{"formula": "Sr2CaTi3O9", "sg": "Cmmm", "xc": "DFT-LDA", "m_e* [mₑ]": 0.51}
{"formula": "MgZn5O6", "sg": "Cm", "xc": "HSE06@PBE", "theoretical band-gap energy [eV]": 2.8}
{"formula": "ZnSiSb2", "sg": "I-42d", "xc": "DFT (PBE)", "hole effective mass m_h* harmonically averaged over directions [mₑ]": 0.055}
{"formula": "beta-tungsten monoboride", "xc": "DFT (PBEsol)", "average DOS within approximately ±0.2 eV of the Fermi level [states/eV per atom]": 0.402, "Fermi velocity averaged over the Fermi surface [10⁵ m/s]": 6.643}
{"formula": "YRu3Si2", "sg": "P6/mmm", "case": "-3% biaxial strain in the (0001) plane", "xc": "DFT (PBE)", "remark": "doubtful: the k-mesh, or the interpolation on it, may be too coarse", "average DOS within approximately ±0.2 eV of the Fermi level [states/eV per atom]": 0.914}
{"formula": "KScNb2O6", "sg": "Amm2", "xc": "rVV10", "average DOS within approximately ±0.2 eV of the Fermi level [states/eV per atom]": 0.340}
{"formula": "disilver telluride", "sg": "I4/mmm", "xc": "LDA (VWN)", "remark": "doubtful: it includes the strain energy of another functional's geometry", "energy relative to the P21/c phase [meV/atom]": 89.71}
{"formula": "LiIO3", "sg": "P63", "case": "-2% biaxial strain in the (0001) plane", "xc": "HSE06@PBE", "theoretical band-gap energy [eV]": 4.7, "observed": "unstrained LiIO3 (P63): band gap 4.43 eV (experimental indirect gap at room temperature)"}
{"formula": "thallium lead triiodide", "sg": "Pm-3m", "xc": "DFT (PBEsol)", "mean atomic volume [Å3/atom]": 47, "observed": "TlPbI3 (Cmcm): volume 40.81 Å³/atom (diffraction)"}
{"formula": "B2 MgTl", "sg": "Pm-3m", "case": "+1.5% biaxial strain in the (001) plane", "xc": "DFT (PBEsol)", "remark": "without LO-TO splitting", "maximum zone-center phonon frequency (no LO-TO splitting) [1/cm]": 148}
{"formula": "WMo3Te8", "sg": "Imm2", "case": "-1.5% biaxial strain in the (010) plane", "xc": "rev-vdW-DF2", "remark": "doubtful", "E_strain [meV/atom]": 5.682}
{"formula": "Zr2CSn MAX phase", "sg": "P63/mmc", "case": "+1.6% uniaxial strain along [11-20]", "xc": "DFT (PBE)", "mean atomic volume [Å3/atom]": 18}
{"formula": "CoNiSi4", "sg": "R-3m", "xc": "DFT (PBEsol)", "average DOS within approximately ±0.4 eV of the Fermi level [states/eV per atom]": 0.202}
{"formula": "TaWMo2P4", "sg": "Amm2", "case": "+1% biaxial strain in the (001) plane", "xc": "DFT (PBEsol)", "average DOS within approximately ±0.2 eV of the Fermi level [states/eV per atom]": 0.451, "E_strain [meV/atom]": 4.075, "avg. in-plane stress (+ = tension) [GPa]": 4.578}
{"formula": "SiGe", "sg": "Pmma", "case": "-1.6% uniaxial strain along [001]", "xc": "DFT (PBEsol)", "maximum first-shell Ge–neighbour separation r_max [Å]": 2.437, "average lateral strain [%]": 0.463}
{"formula": "CuCd2ZnO4", "sg": "Pm", "xc": "DFT (PBE)", "magnetic moment [μB per atom]": 0.1}
{"formula": "lutetium(III) nitride", "sg": "Fm-3m", "xc": "DFT (PBE)", "density [g/cm3]": 11.69, "mean nearest-neighbor separation [Å]": 2.376, "lattice parameter a [Å]": 4.752, "⟨d⟩ from the N site to its 6 NNs [Å]": 2.376, "observed": "density 11.6 g/cm³ (cubic, 298 K), a = 4.76 Å"}
{"formula": "Ba2ZrNbO6", "sg": "P4/mmm", "xc": "SevenNet-0 (machine-learned potential)", "G_VRH [GPa]": 73.15, "Hill-averaged Young's modulus [GPa]": 188.7, "isotropic Poisson ratio (VRH)": 0.289, "longitudinal sound speed in the polycrystalline material [km s⁻¹]": 6.314, "polycrystalline transverse sound velocity [km s⁻¹]": 3.437, "θ_D from elastic constants [K]": 464.1}
{"formula": "double perovskite Ba2YBiO6", "sg": "Fm-3m", "case": "on the lattice of Ba2YNbO6", "xc": "DFT (PBE)", "mean nearest-neighbor separation [Å]": 2.274, "⟨d⟩ from the Bi site to its 6 NNs [Å]": 2.079}
{"formula": "In2BP2As", "sg": "Imm2", "xc": "PET-OMAD-S (machine-learned potential)", "remark": "without LO-TO splitting", "maximum zone-center phonon frequency (no LO-TO splitting) [1/cm]": 697}
{"formula": "TiRhAl2", "sg": "I4/mmm", "xc": "DFT (PBE)", "magnetic moment [μB per atom]": 0.3}
{"formula": "YLuSi2O7", "sg": "C2", "xc": "HSEsol", "theoretical E_g^dir [eV]": 6.463}
{"formula": "NaLiTaNbO6", "sg": "R3", "xc": "DFT (PBE)", "remark": "doubtful: it includes the strain energy of another functional's geometry", "formation energy from the elements [eV atom⁻¹]": -2.6}
{"formula": "K2CdSiSe4", "sg": "I-4", "case": "+0.5% uniaxial strain along [110]", "xc": "DFT-LDA", "theoretical band-gap energy [eV]": 1.7}
{"formula": "HfZrN2", "sg": "P-6m2", "xc": "PET-OMat-S (machine-learned potential)", "G_VRH [GPa]": 141.2, "Hill-averaged Young's modulus [GPa]": 353.1, "maximum phonon frequency at Γ (simulation cell) [1/cm]": 625.8, "total-energy difference E − E(ordered P3m1) [meV/atom]": 0.916, "isotropic Poisson ratio (VRH)": 0.250, "longitudinal sound speed in the polycrystalline material [km s⁻¹]": 6.398}
{"formula": "TaNbN2", "sg": "C2/m", "case": "+4.5% shear strain between [001] and [010]", "xc": "RPBE", "average DOS within approximately ±0.2 eV of the Fermi level [states/eV per atom]": 0.327}
{"formula": "CuFeC2O6", "sg": "R-3", "xc": "r2SCAN meta-GGA", "magnetic moment [μB per atom]": 0.5}
{"formula": "LaPt2GeSi", "sg": "Pmm2", "case": "+4.5% biaxial strain in the (100) plane", "xc": "PET-OMat-S (machine-learned potential)", "E_strain [meV/atom]": 40.53, "avg. in-plane stress (+ = tension) [GPa]": 7.122}
{"formula": "ZrPt", "sg": "Pm-3m", "xc": "r2SCAN meta-GGA", "remark": "without LO-TO splitting", "maximum zone-center phonon frequency (no LO-TO splitting) [1/cm]": 118}
{"formula": "Mg4HgO5", "sg": "R-3m", "xc": "r2SCAN meta-GGA", "remark": "doubtful", "hole effective mass m_h* harmonically averaged over directions [mₑ]": 1.466}
{"formula": "HgZnSeTe", "sg": "R3m", "xc": "DFT (PBE)", "mean atomic volume [Å3/atom]": 30}
{"formula": "Bi2Sb2S3Te3", "sg": "R3m", "case": "+1% biaxial strain in the (001) plane", "xc": "r2SCAN+D3(BJ)", "theoretical E_g^dir [eV]": 0.449}